Simulation summary

We ran r²SCAN on AgMo3 (Pm-3m, #221) (remark: without LO-TO splitting) and found that its highest-frequency Γ mode without LO–TO splitting is 237 1/cm.

We ran PBEsol on Nowotny–Juza lithium zinc arsenide (biaxially strained by -1% in the (001) plane) and found that its density ρ is 4.871 g/cc, its average nearest-neighbor distance is 2.536 Å, its shortest As nearest-neighbour distance is 2.536 Å, its maximum first-shell bond length around arsenic is 2.536 Å and its perpendicular strain ε⊥ along the (001) normal is 0.653 %. As measured, unstrained LiZnAs (zincblende, F-43m) has a density of 4.58 g/cm³.

When ScGaN2 (R-3m) (+2% biaxial strain in the (0001) plane) is calculated with PBEsol, the cell length a is 3.167 Å, the c lattice constant is 14.61 Å, the density ρ is 5.600 g/cc, the average nearest-neighbor distance is 2.186 Å, the shortest Sc nearest-neighbour distance is 2.219 Å and the maximum first-shell bond length around scandium is 2.219 Å.

We ran SCAN on Li2O (Fm-3m) (at 8 GPa) and found that its atomic volume is 7.6 Å^3/atom. In the lab, Li2O (Fm-3m) at ambient pressure shows a volume of 8.19 Å³/atom (diffraction).

When LiAlGeO4 (I-4) is calculated with PBEsol, the elastic stiffness coefficient c33 is 107.9 GPa, the elastic stiffness coefficient c44 is 56.12 GPa, the polycrystalline Poisson's ratio ν (Hill average) is 0.261, the polycrystalline P-wave velocity is 5.659 km s⁻¹, the vt (polycrystal) is 3.216 km s⁻¹ and the elastic-constant Debye temperature TD is 462.4 K.

When N2TaZr (P-6m2, #187) is calculated with r²SCAN, the elastic-constant Debye temperature TD is 585.9 K.

When CsCl-type CaPd (Pm-3m, #221) is calculated with LDA (remark: doubtful: the k-mesh, or the interpolation on it, may be too coarse), the N(E) within ~0.2 eV of EF is 0.390 states/eV per atom and the average vF is 6.030 10⁵ m/s.

We ran r²SCAN on cooperite (platinum(II) sulfide) (at a pressure of 8 GPa) and found that its cell length a is 3.407 Å, its c lattice constant is 6.106 Å, its density ρ is 10.64 g/cc, its average nearest-neighbor distance is 2.287 Å, its shortest Pt nearest-neighbour distance is 2.287 Å and its maximum first-shell bond length around platinum is 2.287 Å. Experimentally, PtS (P42/mmc) at ambient pressure has a density of 10.04 g/cm³ (298 K). Experimentally, PtS (cooperite, P42/mmc) at ambient pressure has a = 3.47, c = 6.11 Å (298 K, X-ray diffraction).

When Pd3Lu (Pm-3m) is calculated with PET-OMAD-S (machine-learned potential), the VRH shear modulus G is 72.45 GPa, the VRH-averaged elastic modulus E is 187.8 GPa, the elastic stiffness coefficient c11 is 209.9 GPa, the elastic stiffness coefficient c12 is 124.8 GPa, the elastic stiffness coefficient c44 is 103.4 GPa and the polycrystalline Poisson's ratio ν (Hill average) is 0.296.

We ran PBEsol on rock-salt titanium nitride (Fm-3m, #225) and found that its cell length a is 4.205 Å, its density ρ is 5.529 g/cc, its average nearest-neighbor distance is 2.102 Å and its mean N–neighbor distance (6 nearest neighbors) is 2.102 Å. As measured, TiN (Fm-3m) has a = 4.23 Å and a density of 5.29 g/cm³.

When CuPt-ordered AlInP2 is calculated with PBEsol, the VRH shear modulus G is 38.01 GPa, the VRH-averaged elastic modulus E is 97.73 GPa, the elastic stiffness coefficient c11 is 133.7 GPa, the elastic stiffness coefficient c12 is 50.47 GPa and the elastic stiffness coefficient c13 is 42.53 GPa.

When SbCuS2 (P3m1) is calculated with PBE, the formation energy per atom is -0.20 eV/atom. In experiments on SbCuS2 (Pnma), the formation enthalpy is -126.9 kJ/mol (powder, 298 K, EMF with a Cu+ solid electrolyte).

We ran PET-OMAD-S (machine-learned potential) on Cs3LiF4 (Pm-3m) and found that its bulk modulus B0 is 26 GPa.

We ran PBEsol on GaAlBP3 (P3m1) and found that its harmonic average of the effective mass of holes over crystal directions is 0.274 m₀.

When NbP2Ta (P-6m2, #187) is calculated with PBE, the N(E) within ~0.2 eV of EF is 0.183 states/eV per atom and the average vF is 3.353 10⁵ m/s.

We ran r²SCAN on hcp Re (P63/mmc) (+2.4% biaxial strain in the (0001) plane) and found that its lowest q = 0 optical phonon frequency ν_opt (minus sign if imaginary) is 50.92 1/cm, its phonon-limited basal-plane resistivity at room temperature is 30.71 μΩ-cm, its ρc (phonon-limited, 300 K) is 21.28 μΩ-cm, its electron-phonon coupling strength λ is 1.164 and its electron mean free path at room temperature is 2.692 nm. In the lab, unstrained Re (P63/mmc) shows a resistivity of 17.5 μΩ cm (single crystal, in the basal plane, 275 K) and an electron–phonon coupling constant of 0.46 (by McMillan's formula). In the lab, unstrained Re (hcp, P63/mmc) shows a resistivity of 17.63 μΩ cm (single crystal, along c, 300 K).

We ran mBJ on HgZn2SSe2 (I-4m2) and found that its electron effective mass m* is 0.17 m₀.

We ran PBE+SOC on ZrNbC2 (P4/mmm) (1 + 1 superlattice) and found that its calculated electronic band gap is 0.00 eV.

We ran r²SCAN on wurtzite ZnTe (P63mc) and found that its calculated electronic band gap is 1.89 eV. Experimentally, ZnTe (P63mc) has a band gap of 2.3 eV (nanostructure, micro-photoluminescence of single nanowires at room temperature).

When CaCu5-type Cu5Y is calculated with PET-OMAD-S (machine-learned potential) (remark: without LO-TO splitting), the highest-frequency Γ mode without LO–TO splitting is 272 1/cm.

When cesium silver antimony chloride double perovskite is calculated with WC, the electron effective mass m* is 0.36 m₀.

When zinc-blende InP (F-43m) (-1.5% biaxial strain in the (001) plane) is calculated with GW (G0W0@LDA), the calculated Eg^dir is 1.261 eV. In experiments on unstrained InP (cubic (-43m), F-43m), the band gap is 1.35 eV.

We ran PBEsol on wurtzite cadmium selenide and found that its atomic volume is 28.2 Å^3/atom. Measurements on it find a volume of 28.05 Å³/atom (diffraction).

We ran PBE on LaB6 (lanthanum hexaboride) (Pm-3m, #221) and found that its N(E) within ~0.2 eV of EF is 0.131 states/eV per atom.